Benchmark for C4H6ON2S2 (P-1)

Volume. Calculations give 11.12 Å³/atom with r2SCAN+rVV10. Experiment gives 11.99 Å³/atom (296 K, diffraction).